AM05 gives cubic GeIr₂Mn (Fm3̄m, no. 225) a net magnetic moment of 1.24 μB per atom.

PBEsol predicts that MnPtGe (P63/mmc) has a formation energy of -0.28 eV per atom.

TM predicts that monoclinic CoNi₃Sn₆Y (Cm, no. 8) ((001)-plane biaxial strain: -3%) has a density of states within about 0.4 eV of the Fermi level of 0.544 states/eV per atom.

r2SCAN+rVV10 gives cubic Cr₆SiW (Pm3̄, no. 200) a volume of 12.0 Å³ per atom.

PBEsol predicts that RbCN (Pmmn) (on the lattice of KCN) has a mean distance to the nearest neighbour of 1.735 Å and a mean distance from the Rb site to its 8 nearest neighbours of 3.009 Å.

LDA predicts that tetragonal Mo₅TaTiV (I4mm, no. 107) (remark: doubtful: it includes the strain energy of another functional's geometry) has a formation energy of -0.11 eV per atom.

r2SCAN predicts that monoclinic HfN₃Ti₂ (C2/m, no. 12) ((010)-plane biaxial strain: -1%) has a lattice constant a of 9.617 Å, a lattice constant b of 4.366 Å, a lattice constant c of 6.098 Å, a density of 8.634 g/cm³, a mean distance to the nearest neighbour of 2.101 Å and a shortest distance from Ti to its first shell of neighbours of 2.056 Å.

SevenNet-l3i5 (machine-learned potential) predicts that orthorhombic Au₂U (Cmmm, no. 65) ((001)-plane biaxial strain: +2%) has a volume of 21.0 Å³ per atom. When unstrained Au2U (P-3m1) is measured, the volume is 20.30 Å³/atom (diffraction).